Q: What does DFT-PBEsol give for GaV₄Ge [P4/mmm] (+2% (001) biaxial strain, out-of-plane dimension fixed) (remark: without LO-TO splitting)?
A: The highest-frequency Γ mode without LO–TO splitting is 319 cm-1.

Q: What does DFT (LDA) give for D03 Fe3Ga [Fm-3m] (at 2 GPa) (remark: without LO-TO splitting)?
A: The highest-frequency Γ mode without LO–TO splitting is 290 cm-1.

Q: What does PET-MAD-S 1.6 (machine-learned potential) give for CdSrSi [I4̄m2] (remark: without LO-TO splitting)?
A: The highest-frequency Γ mode without LO–TO splitting is 367 cm-1.

Task: estimate the r2SCAN+D3(BJ) result for Fr2KBiH2F4 [I4/mmm] (remark: without LO-TO splitting).
Answer: highest-frequency Γ mode without LO–TO splitting 1285 cm-1

Task: estimate the DFT-r2SCAN result for WVNbTi [F4̄3m] (+1.5% (001) biaxial strain, out-of-plane dimension fixed) (remark: without LO-TO splitting).
Answer: highest-frequency Γ mode without LO–TO splitting 226 cm-1

Task: estimate the DFT-r2SCAN result for RuNbTa₂ [P4/mmm] (-1.5% biaxial strain parallel to (100)) (remark: without LO-TO splitting).
Answer: highest-frequency Γ mode without LO–TO splitting 263 cm-1

Q: What does DFT-r2SCAN give for ZnRh₂Ru [Cmmm] (remark: without LO-TO splitting)?
A: The highest-frequency Γ mode without LO–TO splitting is 241 cm-1.

Q: What does SG4 give for GaPt₆Sb [Fm3̄m] (remark: without LO-TO splitting)?
A: The highest-frequency Γ mode without LO–TO splitting is 200 cm-1.

Task: estimate the DFT-PBEsol result for MgPt [P4/mmm] (remark: without LO-TO splitting).
Answer: highest-frequency Γ mode without LO–TO splitting 276 cm-1

Q: What does DFT-PBEsol give for AlSc₂Y₂N₅ [R3m] (+1% uniaxial strain parallel to [11̄00]) (remark: without LO-TO splitting)?
A: The highest-frequency Γ mode without LO–TO splitting is 636 cm-1.

Q: What does DFT-r2SCAN give for GeSi₈C [R3m] (remark: without LO-TO splitting)?
A: The highest-frequency Γ mode without LO–TO splitting is 734 cm-1.

Task: estimate the DFT-PBEsol result for In₂RbKAs₂O [Cm] (remark: without LO-TO splitting).
Answer: highest-frequency Γ mode without LO–TO splitting 563 cm-1

Q: What does MACE-MPA-0 (machine-learned potential) give for Cs₃SbTe₃ [R3m] (remark: without LO-TO splitting)?
A: The highest-frequency Γ mode without LO–TO splitting is 150 cm-1.

Task: estimate the DFT-HSE06 result for SnV₆Sb [Pm3̄] (remark: without LO-TO splitting).
Answer: highest-frequency Γ mode without LO–TO splitting 279 cm-1

When NbAs2 (C2/m) is measured, the highest zone-centre phonon is 300 cm⁻¹ (monoclinic, single crystal, 10 K, polarized Raman scattering).
Q: What does DFT-PBEsol give for NbAs₂ (niobium diarsenide) [C2/m] (remark: without LO-TO splitting)?
A: The highest-frequency Γ mode without LO–TO splitting is 294 cm-1.

Task: estimate the SevenNet-l3i5 (machine-learned potential) result for Bi₂ZrSrO₈ [C2/m] (remark: without LO-TO splitting).
Answer: highest-frequency Γ mode without LO–TO splitting 669 cm-1

Task: estimate the DFT-r2SCAN result for Hf₄SrBa₃O₁₂ [Amm2] (+2.4% biaxial strain parallel to (001)) (remark: without LO-TO splitting).
Answer: highest-frequency Γ mode without LO–TO splitting 803 cm-1

Q: What does rVV10 give for BiIn2SbTe6 [Cm] (+4.5% shear strain between [100] and [010]) (remark: without LO-TO splitting)?
A: The highest-frequency Γ mode without LO–TO splitting is 148 cm-1.

Q: What does DFT-r2SCAN give for CaSrSb [I4/mmm] (external pressure of 6 GPa) (remark: without LO-TO splitting)?
A: The highest-frequency Γ mode without LO–TO splitting is 240 cm-1.

Q: What does DFT-r2SCAN give for AlGa₄P₄Sb [Imm2] (-3% biaxial strain parallel to (001)) (remark: without LO-TO splitting)?
A: The highest-frequency Γ mode without LO–TO splitting is 461 cm-1.

Q: What does SevenNet-l3i5 (machine-learned potential) give for Au₃Zr₂Mg [P4/mmm] (remark: without LO-TO splitting)?
A: The highest-frequency Γ mode without LO–TO splitting is 230 cm-1.

Task: estimate the PET-MAD-S 1.6 (machine-learned potential) result for CdZnGa4O8 [R3m] (remark: without LO-TO splitting).
Answer: highest-frequency Γ mode without LO–TO splitting 768 cm-1

Task: estimate the PET-MAD-S 1.6 (machine-learned potential) result for IrPTe [Pca21] (remark: without LO-TO splitting).
Answer: highest-frequency Γ mode without LO–TO splitting 379 cm-1

Q: What does PET-OMat-S (machine-learned potential) give for Cu₂Mg₂Ba [I4/mmm] (+1.5% uniaxial strain parallel to [001]) (remark: without LO-TO splitting)?
A: The highest-frequency Γ mode without LO–TO splitting is 231 cm-1.